DFT results

At the r²SCAN level, the Fe_Cu^{0} defect (10-fold site) in CuFeSe2 (P-42m) (simulation box of 32 atoms) shows an electronic density of states near the Fermi level (within about 0.4 eV) of 0.130 states/eV per atom, a near-EF spin polarization of 9.15 %, a net spin magnetisation per cell of 2.997 Bohr magnetons and a largest local magnetic moment (spin contribution) of 3.242 Bohr magnetons. At the r²SCAN level, TiCoGe (P-62m) shows an electronic density of states near the Fermi level (within about 0.4 eV) of 0.650 states/eV per atom, a near-EF spin polarization of 1.90 % and a largest local magnetic moment (spin contribution) of 0.740 Bohr magnetons. According to MACE-MPA-0 (machine-learned potential), the (100) surface of Cd2ZnS2Se (Imm2) (4.1 Å film) has a surface energy of 0.25 J/m2. At the PBE level, WTaSi4 (Cmmm) shows a lattice parameter along the a axis of 4.605 Å, a lattice constant b of 8.018 Å, a c of 4.606 Å, a mass density of 9.318 g cm⁻³, a mean nearest-neighbour distance of 2.661 Å and a min. internuclear distance of 2.661 Å. According to PBE+D3(BJ), the (11-20) face of In2GaAs3 (P3m1) (slab thickness = 4.2 Å) (remark: doubtful: it includes the strain energy of another functional's geometry) has a surface energy of 0.56 J/m2. According to rev-vdW-DF2, a sheet of orthorhombic PdS2 (Pbca) (thickness 1 layer) has a valence band maximum below the vacuum level of 5.74 eV. According to MACE-MPA-0 (machine-learned potential), LaYTaNbO8 (C2) has an enthalpy of mixing ΔH_mix from the C2 end members La2TaNbO8 and Y2TaNbO8 of 10.47 meV/atom. According to PBE, ordered Ba0.5Sr0.5TiO3 (P4mm) has a lattice parameter along the a axis of 3.957 Å and a c of 8.177 Å. According to HSE06@PBE, the (11-20) surface of GaAlO3 (R-3) (9.8 Å film) has a valence band maximum below the vacuum level of 8.41 eV. At the r²SCAN level, CsPbI2Cl (P4/mmm) shows a ΔHf of -1.45 eV/atom. At the HSE03 level, the (110) surface of NbP (I41md) (14.2 Å film) (remark: doubtful: the gap is so narrow that the bands may be crossed or inverted) shows a computed band gap Eg of 0.14 eV. Experimentally, bulk NbP (I41md) has a band gap of 0 eV (a metal, no gap). At the PBEsol level, VW2Si6 (Immm) shows a volume of 13.2 Å³/atom.